Computed values

[the study of adsorption in HSE06+D4 (starting from r2SCAN's structures)] AgPt2 (space group Pnma), (203) surface: HSE06-D4 Ead of S = -2.21 eV
[r2SCAN+rVV10] HfCu4Te4 (space group I-42m), neutral missing Cu atom (v_Cu): change in net magnetic moment per vacancy = 0.00 μB
[r2SCAN] orthorhombic W3Sc2O12: bulk modulus B0 = 35 GPa
[HSE06] AlZn2LiSe4 (space group I-42m): computed direct gap Eg^dir = 3.06 eV, computed SOC-corrected band gap = 2.94 eV, mass density = 4.33 g/cc, signed distance to the hull of all other phases (positive above) = 5 meV atom⁻¹
[r2SCAN] Sr2TiRuO6 (space group C2/m): net magnetic moment μ = 0.20 μB per atom
[r2SCAN] Rh2Ac3 (space group R-3): shear modulus μ = 16 GPa, Young's modulus = 44 GPa
[r2SCAN+rVV10 with independent particles and HSE06's gap] Zn2HgTe3 (space group Cc), gap: HSE06, wavelength: 589, thickness: 500: spread of the absorption onset energy E_onset between polarisations = 0.01 eV, optical absorption coefficient α at 589 nm = 5.29 per μm, theoretical maximum solar cell efficiency for a film 500 nm thick = 30.5 %, IPA optical dielectric constant = 8.64
[r2SCAN] IrLi (space group P-6m2): bulk modulus B0 = 157 GPa
[r2SCAN] ZnSc3 (space group Pm-3m) (remark: the magnetic order is undecided): largest atomic magnetic moment = 0.26 μB, magnetic polarization J = 0.14 T, absolute spin polarisation at the Fermi level = 70 %, energy by which FM order is favored over the best competing order = 0.0 meV per magnetic atom
[r2SCAN] wurtzite AlN (space group P63mc): mean atomic volume = 10.4 Å³ per atom; vs lab value: volume 10.43 Å³/atom (diffraction)
[HSE06] Ge5Te4Se (space group Imm2): computed VBM–CBM gap = 0.66 eV
[HSEsol] TaTiKO5 (space group Pnma): formation energy from the elements = -2.98 eV per atom
[HSE06] ErInO3 (space group P63cm) (remark: 4f levels left out): computed direct gap Eg^dir = 3.74 eV
[r2SCAN+rVV10] Zn4SeS3 (space group P-43m): formation energy from the elements = -0.93 eV per atom
[RPBE] liebenbergite (Ni2SiO4), (100) surface, slab: large: E_ads(F) from RPBE = 0.545 eV
[r2SCAN] HfLuN2 (space group I41/amd): mass density = 12.92 g/cc, cohesive energy = 7.07 eV per atom, DOS at EF = 0.217 per eV per atom